Computed values

pyrochlore Hg2Ta2O7 was studied in r2SCAN+rVV10 for the defects, against the other code's G0W0 band edges, where its p-type doping limit above the G0W0 VBM equals 1.82 eV and its n-type Fermi-level limit below the G₀W₀ conduction band edge equals -1.02 eV.

NaMg4Ti (space group Pmma) was studied in r2SCAN+rVV10, where its maximum atomic magnetic moment μ_max equals 1.24 μ_B, its J_s equals 0.00 T, its abs(P(E_F)) equals 0.00 % and its min(E_non-FM) − E_FM equals -4 meV per magnetic atom.

A (100) slab of orthorhombic Th2Hf3 (space group #57) was studied in r2SCAN meta-GGA, where its surface energy equals 1.1 J/m^2.

cubic calcium dihydride (space group #225) was studied in r2SCAN meta-GGA, where its density ρ equals 1.76 g/cm³, its decomposition energy ΔE_d (compound minus competing phases) equals 27 meV per atom and its cohesive energy of the solid equals 2.90 eV/atom. When CaH2 (Pnma) is measured, the cohesive energy is 2.75 eV per atom. When CaH2 (orthorhombic, Pnma) is measured, the density is 1.9 g/cm³ (calculated from unit cell).

A (001) slab of tetragonal Rb2MgAlGe2 (space group #115) was studied in r2SCAN meta-GGA, where its r2SCAN molecular adsorption energy of H2O equals -0.61 eV.

Within r2SCAN meta-GGA, cubic Pt6CuSi (space group #225) is found to have a volume per atom of 14 Å3/atom.

rock-salt ScSb (space group Fm-3m) was studied in r2SCAN+rVV10, where its ⟨γ⟩_Wulff equals 0.75 J/m^2, its area fraction of the dominant facet family in the Wulff shape equals 100 %, its flatness of the Wulff construction equals 1, its elongation of the equilibrium crystal shape equals 1, its ECS sphericity equals 0.81 and its formation energy E_f of 5 nm NPs equals -0.955 eV/atom.

Within r2SCAN+rVV10, a neutral I vacancy in KBa2BiI2 (space group P-3m1) (I-rich) is found to have a formation enthalpy of 3.8 eV.

rhombohedral U3(BO3)2Cl12 (space group #148) was studied in HSE06 hybrid DFT, where its computed electronic band gap equals 2.9 eV.

Within r2SCAN meta-GGA, monoclinic CrMnB8 (space group #10) (remark: the magnetic order is undecided) is found to have a maximum atomic magnetic moment μ_max of 0.73 μ_B, a J_s of 0.13 T, an abs(P(E_F)) of 10 % and a min(E_non-FM) − E_FM of 0.0 meV per magnetic atom.

orthorhombic Ba3NTe (space group #74) was studied in r2SCAN meta-GGA, where its density ρ equals 4.86 g/cm³, its decomposition energy ΔE_d (compound minus competing phases) equals 29 meV per atom, its cohesive energy of the solid equals 3.81 eV/atom and its total DOS at the Fermi energy equals 0.14 per eV per atom.

Na4Cu6Cd2As4S13 (space group I-42m) was studied in HSE06 hybrid DFT, where its formation energy per atom equals -0.6 eV/atom.

rhombohedral Sr3Cd2As2Se2 (space group #166) was studied in DD-RSH-CAM with spin-orbit coupling, where its computed electronic band gap equals 1.8 eV.

monoclinic zinc tin diphosphide (space group #8) was studied in HSE06 hybrid DFT, where its computed smallest direct gap equals 1.12 eV. As measured, ZnSnP2 (I-42d) has a band gap of 1.45 eV (298 K).

Within r2SCAN meta-GGA, orthorhombic Ni8Ir18Au (space group #71) is found to have an incompressibility of 324 GPa.

Within r2SCAN meta-GGA, monoclinic Ti20Ga7Sn8 (space group #12) is found to have a modulus of elasticity in shear of 71 GPa and a Young's modulus of elasticity of 176 GPa.

Within r2SCAN+rVV10, orthorhombic Sr2BeAs2 (space group #59) is found to have a volume per atom of 25 Å3/atom.

Within optB86b-vdW, tetragonal Nb2MoAu2 (space group #139) is found to have a volume per atom of 17 Å3/atom.

Within r2SCAN meta-GGA, tetragonal Co4Ni16OsPt19 (space group #82) is found to have a density ρ of 16.00 g/cm³, a decomposition energy ΔE_d (compound minus competing phases) of 21 meV per atom, a cohesive energy of the solid of 5.35 eV/atom and a total DOS at the Fermi energy of 0.79 per eV per atom.

Within r2SCAN+rVV10, a (101) slab of orthorhombic YPdSb (space group #62) is found to have a surface energy of 1.2 J/m^2.

Within r2SCAN meta-GGA, tetragonal AgCu2TaSe4 (space group #111) is found to have a volume per atom of 25 Å3/atom.

Within r2SCAN+rVV10, orthorhombic Th3As4 (space group #62) is found to have a density ρ of 8.78 g/cm³, a decomposition energy ΔE_d (compound minus competing phases) of 164 meV per atom, a cohesive energy of the solid of 5.87 eV/atom and a total DOS at the Fermi energy of 0.07 per eV per atom.

The N_O defect in tetragonal BaSrCu4O4 (space group #119) was studied in r2SCAN, against HSE06's band edges, where its acceptor level position above E_v equals 1.23 eV and its deepest defect level measured from the nearest band edge equals 1.23 eV.

tetragonal Ta2WB2 (space group #127) was studied in r2SCAN meta-GGA, where its modulus of elasticity in shear equals 224 GPa and its Young's modulus of elasticity equals 539 GPa.

trigonal Ti2Ge2F15 (space group #143) was studied in r2SCAN+U+rVV10, where its incompressibility equals 8 GPa.

Within r2SCAN meta-GGA, Sr3SiN3 (space group R-3) is found to have a modulus of elasticity in shear of 45 GPa and a Young's modulus of elasticity of 111 GPa.

Within r2SCAN meta-GGA, a (010) slab of monoclinic Na22Sb7S31 (space group #3) (remark: may be polar) is found to have a surface energy of 0.2 J/m^2.

Within HSE06 hybrid DFT, WMoO6 (space group P-43m) is found to have a computed smallest direct gap of 2.64 eV, a density ρ of 5.61 g/cm³ and a decomposition energy ΔE_d (compound minus competing phases) of 12 meV per atom.

Within r2SCAN meta-GGA, monoclinic Zn9C8H12Cl18 (space group #5) is found to have a formation energy per atom of -0.9 eV/atom.

Within r2SCAN meta-GGA, chalcopyrite cadmium germanium diarsenide is found to have a density ρ of 5.50 g/cm³, a decomposition energy ΔE_d (compound minus competing phases) of -21 meV per atom and a cohesive energy of the solid of 2.82 eV/atom. In the lab, it shows a density of 5.6 g/cm³ (chalcopyrite, 298 K, crystalline).

Within HSE06 hybrid DFT, trigonal Rb2ScInO4 (space group #164) is found to have a computed electronic band gap of 4.2 eV.

Within HSE06 hybrid DFT, tetragonal InGaN2 (space group #115) is found to have a computed smallest direct gap of 1.11 eV, a computed E_g (with SOC) of 1.11 eV, a density ρ of 6.63 g/cm³ and a decomposition energy ΔE_d (compound minus competing phases) of 96 meV per atom. Measurements on In0.5Ga0.5N (alloy, wurtzite, P63mc) find a band gap of 1.75 eV (film, 295 K, optical absorption).